Calculated properties

r2SCAN meta-GGA gives Ga$_{6}$Ge (space group R-3m) (NM calculation) a volume of 22.9 Å³/atom.
HSE06 hybrid DFT predicts that Sr$_{3}$La$_{2}$Sb$_{4}$ (space group Pc) has a volume of 35.2 Å³/atom.
r2SCAN+rVV10 predicts that RuSiO$_{6}$ (space group Cm) has a volume of 13.0 Å³/atom.
r2SCAN+rVV10 gives Tl10Sb9Te20 (space group I4/m) a volume of 32.9 Å³/atom.
r2SCAN+rVV10 gives Cs8CrO5(N3)3F (space group P1) a volume of 23.2 Å³/atom.
r2SCAN meta-GGA predicts that Ca$_{2}$PdAs (space group Cmcm) has a volume of 26.5 Å³/atom.
r2SCAN+rVV10 gives BiCu(CO$_{3}$)$_{2}$ (space group P2$_{1}$/c) a volume of 12.3 Å³/atom.
r2SCAN meta-GGA gives MnGa4 (space group Im-3m) a volume of 17.3 Å³/atom.
r2SCAN meta-GGA gives Sr$_{2}$Mg$_{3}$O$_{5}$ (space group Pmmn) a volume of 12.7 Å³/atom.
r2SCAN meta-GGA predicts that Ca3Y2P4 (space group Cmcm) has a volume of 25.4 Å³/atom.
r2SCAN meta-GGA gives HfV$_{2}$Zn$_{4}$ (space group P-6m2) a volume of 15.4 Å³/atom.
r2SCAN+rVV10 predicts that Ba$_{4}$Sb$_{2}$Se (space group I-42d) has a volume of 38.8 Å³/atom.
r2SCAN meta-GGA predicts that AuRuO$_{2}$ (space group C2/m) has a volume of 12.5 Å³/atom.
r2SCAN meta-GGA gives LiMgCo2Mn4S8 (space group P-42m) a volume of 20.3 Å³/atom.
r2SCAN meta-GGA gives VCr$_{3}$Ni$_{3}$ (space group Pm) a volume of 11.9 Å³/atom.
In the lab, VN (Fm-3m) shows a volume of 8.77 Å³/atom (diffraction). r2SCAN meta-GGA predicts that rock-salt vanadium(III) nitride (space group Fm-3m) has a volume of 8.9 Å³/atom.